{"formula": "cubic perovskite CaHfO3", "sg": "Pm-3m", "xc": "GGA-PBE", "theoretical minimum vertical band gap [eV]": 4.000}
{"formula": "Ga2AlNAs2", "sg": "Pm", "xc": "HSE06+D3(BJ)", "theoretical Eg [eV]": 0.23}
{"formula": "ordered Ga0.75Al0.25P", "sg": "Amm2", "case": "+1.5% (001) biaxial strain", "xc": "GGA-PBEsol", "lowest q = 0 optical phonon frequency ν_opt (minus sign if imaginary) [1/cm]": 73.78, "⟨ε∞⟩": 10.17, "zero-frequency electronic refractive index (directional average)": 3.189}
{"formula": "Pb2OS", "sg": "P-4m2", "case": "constrained to the Sn2OS lattice", "xc": "r2SCAN+rVV10", "theoretical Eg [eV]": 0.19}
{"formula": "BaHfCCl", "sg": "R3m", "xc": "GGA-PBEsol", "E_f [eV per atom]": -1.04}
{"formula": "ScMg2Se3F", "sg": "P-6m2", "case": "+1.5% biaxial strain in the (0001) plane", "xc": "GGA-PBEsol", "atomic volume [Å³/atom]": 18.5}
{"formula": "B3 HfN", "xc": "TPSS", "D(E) averaged from about 0.2 eV below to about 0.2 eV above EF [states/eV per atom]": 0.315}
{"formula": "ordered Ge0.9Si0.1", "sg": "R3m", "case": "-3.6% (0001) biaxial strain", "xc": "GFN1-xTB (tight binding)", "total energy per atom referenced to zero strain [meV per atom]": 28.79, "average in-plane stress (tensile positive) [GPa]": -5.414}
{"formula": "2H-WSSe", "case": "(0001) biaxial strain, ε∥ = +2%, ε⊥ = 0", "xc": "r2SCAN+D3(BJ)", "average distance from each atom to its closest neighbor [Å]": 2.464, "minimum first-shell distance around Se [Å]": 2.538, "maximum first-shell Se–neighbour separation r_max [Å]": 2.538}
{"formula": "Mo2V2S7Te", "sg": "P3m1", "xc": "DFT-LDA", "theoretical Eg [eV]": 0.00}
{"formula": "WRh3", "sg": "P63/mmc", "xc": "TPSS", "D(E) averaged from about 0.2 eV below to about 0.2 eV above EF [states/eV per atom]": 0.770}
{"formula": "H2MnO2", "sg": "C2/m", "case": "+2% uniaxial strain along [100]", "xc": "DFT-LDA", "theoretical Eg [eV]": 0.78}
{"formula": "PtPdSnSi", "sg": "Pmc21", "case": "-1.5% (010) biaxial strain", "xc": "GGA-PBEsol", "D(E) averaged from about 0.2 eV below to about 0.2 eV above EF [states/eV per atom]": 0.261, "total energy per atom referenced to zero strain [meV per atom]": 4.659, "average in-plane stress (tensile positive) [GPa]": -2.854}
{"formula": "B4N2AsP", "sg": "P1", "case": "+2% uniaxial strain along [001]", "xc": "GGA-PBEsol", "D(E) averaged from about 0.2 eV below to about 0.2 eV above EF [states/eV per atom]": 0.155, "total energy per atom referenced to zero strain [meV per atom]": 2.623, "uniaxial stress (tension positive) [GPa]": 4.079}
{"formula": "RuCoNiAl", "sg": "F-43m", "xc": "GGA-PBE", "magnetization M [Bohr magnetons per atom]": 0.51}
{"formula": "CuTe", "sg": "P63/mmc", "xc": "DFT-LDA", "E_f [eV per atom]": 0.02, "experimental value": "CuTe (Pmmn): formation enthalpy -23.5 kJ/mol (give or take 0.016, at 298 K, from the electromotive force of cells)"}
{"formula": "WMoCo6", "sg": "P4/mmm", "xc": "r²SCAN", "D(E) averaged from about 0.2 eV below to about 0.2 eV above EF [states/eV per atom]": 0.402, "spin polarisation in the vicinity of the Fermi level [%]": -13.98, "highest spin moment of any atom [μ_B]": 0.477}
{"formula": "Sr2TiRuO6", "sg": "I4/m", "xc": "GGA-PBE", "D(E) averaged from about 0.2 eV below to about 0.2 eV above EF [states/eV per atom]": 0.247, "spin polarisation in the vicinity of the Fermi level [%]": -80.90, "highest spin moment of any atom [μ_B]": 1.372}
{"formula": "Al3As2Sb", "sg": "Imm2", "case": "+1.6% uniaxial strain along [100]", "xc": "DFT-LDA", "total energy per atom referenced to zero strain [meV per atom]": 1.919, "uniaxial stress (tension positive) [GPa]": 1.576}
{"formula": "Zn4GeSiO8", "sg": "I-4", "case": "-0.75% uniaxial strain along [001]", "xc": "SevenNet-l3i5+D3(BJ) (machine-learned potential)", "atomic volume [Å³/atom]": 11.9}
{"formula": "ordered AlP0.75As0.25", "sg": "Amm2", "case": "-1.2% [010] uniaxial strain", "xc": "rSCAN", "atomic volume [Å³/atom]": 20.9}
{"formula": "GaScO3", "sg": "R32", "xc": "MACE-MPA-0 (machine-learned potential)", "bulk modulus B [GPa]": 177}
{"formula": "pyrite-type GeO2", "case": "under 6 GPa pressure", "xc": "CHGNet 0.3.0+D3(BJ) (machine-learned potential)", "atomic volume [Å³/atom]": 8.7, "experimental value": "GeO2 (P42/mnm) at ambient pressure: volume 9.26 Å³/atom (diffraction)"}
{"formula": "zinc-blende ZnTe", "case": "+2% (001) biaxial strain", "xc": "r2SCAN+D3(BJ)", "total energy per atom referenced to zero strain [meV per atom]": 4.656, "average in-plane stress (tensile positive) [GPa]": 1.275}
{"formula": "MnTe", "sg": "R-3m", "xc": "r²SCAN", "atomic volume [Å³/atom]": 24.7, "experimental value": "MnTe (P63/mmc): volume 25.70 Å³/atom (300 K, diffraction)"}
{"formula": "CsNaF2", "sg": "P4/mmm", "xc": "GGA-PBE", "atomic volume [Å³/atom]": 22.9}
{"formula": "KAgPdBr4", "sg": "Pmmm", "xc": "PW91+SOC", "theoretical minimum vertical band gap [eV]": 0.900}
{"formula": "ordered CuCl0.5I0.5", "sg": "Amm2", "xc": "DFT-LDA", "remark": "doubtful: it relaxed to a cell whose proportions differ from the given one's by over 8%", "atomic volume [Å³/atom]": 18.3}
{"formula": "WMoP3Bi", "sg": "Cm", "xc": "r²SCAN", "D(E) averaged from about 0.2 eV below to about 0.2 eV above EF [states/eV per atom]": 0.167}
{"formula": "BaCuHfO4", "sg": "I4mm", "xc": "AM05", "D(E) averaged from about 0.2 eV below to about 0.2 eV above EF [states/eV per atom]": 0.117}
{"formula": "Pb4SSe2Te", "sg": "R3m", "xc": "PET-OMat-S (machine-learned potential)", "atomic volume [Å³/atom]": 30.5}
{"formula": "AuNiPdIn", "sg": "P3m1", "xc": "LAK", "theoretical Eg [eV]": 0.00}